PBEsol gives CsPbBr3 (Amm2, #38) a theoretical band-gap energy of 1.64 eV.

PBE predicts that PbGeSi14 (P-42m) (remark: doubtful: the gap is so narrow that the bands may be crossed or inverted) has a theoretical minimum direct energy gap of 0.051 eV.

r²SCAN predicts that Al3As2Sb (P3m1, #156) (+1% biaxial strain in the (0001) plane, other dimensions held) has a lowest zone-center optical phonon frequency (negative if imaginary) of 40.34 cm⁻¹.

PET-OMat-S (machine-learned potential) gives C54-TiSi2 (+2% biaxial strain in the (001) plane) an energy relative to the unstrained structure of 9.370 meV atom⁻¹ and an average in-plane stress (tensile positive) of 5.152 GPa.

SevenNet-0 (machine-learned potential) gives Sr2HfTaO6 (I4/m, #87) a formation energy per atom of -3.13 eV per atom.

PBE gives TaNbS5 (I4mm, #107) a ρ_calc of 2.988 g/cc, a mean distance to the closest neighbouring atom of 2.331 angstrom, an a of 6.498 angstrom, a c-axis length of 11.43 angstrom and an average distance from the S site to its 2 nearest neighbors of 2.351 angstrom.

PBE gives MoCu (P4/mmm) a D(E) averaged from about 0.2 eV below to about 0.2 eV above EF of 0.726 states/eV per atom, a mean carrier speed at the Fermi energy of 5.510 10⁵ m/s, a G_VRH of 53.37 GPa, a polycrystalline Young's modulus (Hill) of 146.8 GPa, an elastic constant C11 of 344.9 GPa and an elastic constant C12 of 118.7 GPa.

When BiO2 (C2/c) is measured, the band gap is 2.0 eV (powder). WC gives BiO2 (P42/mnm, #136) (started as Imma) a theoretical band-gap energy of 0.00 eV.

HSE06@PBE predicts that cubic Cs2AgInCl6 has a theoretical band-gap energy of 2.26 eV.

PBE predicts that cubic PbZrO3 (Pm-3m) (remark: doubtful) has a reciprocal of the direction-averaged inverse hole effective mass of 1.912 m_e.

LDA gives Mg2CdZnO4 (P3m1, #156) (at 3 GPa) (remark: doubtful) a static dielectric constant κ of 7.6.

HSE06 gives an isolated sheet of TiPtS2Se2 a theoretical band-gap energy of 0.80 eV.

WC gives BePbN2 (P-6m2, #187) a mean carrier speed at the Fermi energy of 2.171 10⁵ m/s.

SevenNet-l3i5+D3(BJ) (machine-learned potential) predicts that Ag2ZnSnS4 (I-42m, #121) has an atomic volume of 22.6 Å³/atom.

PET-OMAD-S (machine-learned potential) predicts that Pb2ZnS2Se (P3m1, #156) has an atomic volume of 22.9 Å³/atom.

r²SCAN gives Y2PCl3 (P4/mmm, #123) a D(E) averaged from about 0.2 eV below to about 0.2 eV above EF of 0.165 states/eV per atom.